Task: estimate the SevenNet-0 (machine-learned potential) result for HfZrO4 (space group Pc).
Answer: volume per atom 12 Å³/atom

When TiO2 (P42/mnm) is measured, the volume is 10.41 Å³/atom (diffraction).
Q: What does rSCAN give for fluorite TiO2 (space group Fm-3m)?
A: The volume per atom is 9 Å³/atom.

Q: What does PET-MAD-S 1.6 (machine-learned potential) give for ordered PtPdGe0.5Si1.5 (space group No. 6) (under uniaxial strain of +3% in the [001] direction)?
A: The volume per atom is 15 Å³/atom.

Q: What does GFN1-xTB (tight binding) give for ordered Sn0.25Ge0.75 (space group No. 160) ((11-20) in-plane biaxial strain of -1%)?
A: The volume per atom is 26 Å³/atom.

Q: What does MACE-MPA-0+D3(BJ) (machine-learned potential) give for O3SnZn (space group No. 13) ((001) in-plane biaxial strain of -2%)?
A: The volume per atom is 11 Å³/atom.

Task: estimate the AM05 result for AlTi (space group No. 187) (P = 4 GPa).
Answer: volume per atom 16 Å³/atom

In the lab, MoO2 (P42/mnm) shows a volume of 11.02 Å³/atom (diffraction).
Task: estimate the MACE-MPA-0 (machine-learned potential) result for tetragonal MoO2.
Answer: volume per atom 12 Å³/atom

Q: What does LDA give for As2In2Sr (space group No. 194) (under uniaxial strain of -3.6% in the [11-20] direction)?
A: The volume per atom is 27 Å³/atom.